Computed values

Crystal, Symmetry, Functional, Result, measured
monoclinic PrP₅, No. 11, r2SCAN meta-GGA, ε∞ 11.1; lattice contribution to the static dielectric constant 2.37; refraction index 3.33; birefringence 0.223; normal-incidence reflectivity from ε∞ 0.290; electronic polarisability 24.2 Å³ per formula unit, -
B1 MnO, -, r²SCAN+U and HSE06, ε∞ 4.60; lattice contribution to the static dielectric constant 16.1; refraction index 2.15; birefringence 0.000; normal-incidence reflectivity from ε∞ 0.133; electronic polarisability 2.85 Å³ per formula unit, "electronic permittivity = 4.95 (experimental column of Table I), refractive index = 2.19 (manganosite, green light)"
monoclinic Ba₅Bi₂O₁₀, No. 9, HSE06 hybrid DFT, ε∞ 3.84; refraction index 1.96; birefringence 0.095; normal-incidence reflectivity from ε∞ 0.105; electronic polarisability 36.5 Å³ per formula unit, -
K2Li14Zr3O14, Immm, r2SCAN meta-GGA, ε∞ 3.12; lattice contribution to the static dielectric constant 8.86; refraction index 1.77; birefringence 0.045; normal-incidence reflectivity from ε∞ 0.077; electronic polarisability 34.7 Å³ per formula unit, -
anorpiment (As₂S₃), -, r²SCAN and r²SCAN+rVV10, ε∞ 6.24; lattice contribution to the static dielectric constant 1.85; refraction index 2.50; birefringence 0.389; normal-incidence reflectivity from ε∞ 0.183; electronic polarisability 18.7 Å³ per formula unit, "As2S3 (P21/c): electronic permittivity = 7.5; As2S3 (amorphous): refractive index = 2.41 (at 5300 nm); As2S3 (orpiment, P21/c): size of the birefringence = 0.6 (at 589 nm)"
Y₃Ga₅O₁₂ garnet, -, HSE06 hybrid DFT, ε∞ 3.66; refraction index 1.91; birefringence 0.000; normal-incidence reflectivity from ε∞ 0.098; electronic polarisability 26.0 Å³ per formula unit, "electronic permittivity = 3.72 (garnet), refractive index = 1.93 (single crystal, at 633 nm)"
monoclinic CdP₄, No. 14, HSE06 hybrid DFT, ε∞ 10.2; refraction index 3.20; birefringence 0.250; normal-incidence reflectivity from ε∞ 0.274; electronic polarisability 18.6 Å³ per formula unit, -
tetragonal Ba₂Ca₂Bi₂Se, No. 139, r²SCAN and r²SCAN+rVV10, ε∞ 9.77; lattice contribution to the static dielectric constant 22.7; refraction index 3.13; birefringence 0.205; normal-incidence reflectivity from ε∞ 0.265; electronic polarisability 47.0 Å³ per formula unit, -
moganite (SiO₂), No. 15, HSE06 hybrid DFT, ε∞ 2.33; refraction index 1.53; birefringence 0.012; normal-incidence reflectivity from ε∞ 0.044; electronic polarisability 2.79 Å³ per formula unit, "SiO2 (amorphous): electronic permittivity = 2.15 (high-frequency dielectric constant); SiO2 (quartz): refractive index = 1.544 (at 589 nm, single tabulated index); SiO2 (quartz, P3121): size of the birefringence = 0.009 (approximate value)"
monoclinic BiScO₄, No. 13, r2SCAN meta-GGA, ε∞ 5.42; lattice contribution to the static dielectric constant 12.3; refraction index 2.33; birefringence 0.166; normal-incidence reflectivity from ε∞ 0.159; electronic polarisability 10.8 Å³ per formula unit, -
monoclinic HgBeS₂, No. 8, r2SCAN meta-GGA, ε∞ 6.72; lattice contribution to the static dielectric constant 7.72; refraction index 2.59; birefringence 0.175; normal-incidence reflectivity from ε∞ 0.196; electronic polarisability 12.1 Å³ per formula unit, -
rhombohedral CoGe(BO₃)₂, No. 148, HSE06 hybrid DFT, ε∞ 3.43; refraction index 1.85; birefringence 0.100; normal-incidence reflectivity from ε∞ 0.089; electronic polarisability 9.34 Å³ per formula unit, -
monoclinic CaAlH₅, No. 14, HSE06 hybrid DFT, ε∞ 4.03; refraction index 2.01; birefringence 0.055; normal-incidence reflectivity from ε∞ 0.112; electronic polarisability 8.31 Å³ per formula unit, -
BiTeI, P3m1, r²SCAN and r²SCAN+rVV10, ε∞ 10.5; lattice contribution to the static dielectric constant 15.2; refraction index 3.24; birefringence 0.764; normal-incidence reflectivity from ε∞ 0.279; electronic polarisability 20.9 Å³ per formula unit, electronic permittivity = 19 (in the basal plane)
hexagonal Ba₄Sb₂O₉, No. 176, HSE06 hybrid DFT, ε∞ 3.36; refraction index 1.83; birefringence 0.046; normal-incidence reflectivity from ε∞ 0.086; electronic polarisability 27.9 Å³ per formula unit, -
rhombohedral TlGdTe₂, No. 166, HSE06 hybrid DFT, ε∞ 8.67; refraction index 2.94; birefringence 0.074; normal-incidence reflectivity from ε∞ 0.243; electronic polarisability 23.8 Å³ per formula unit, -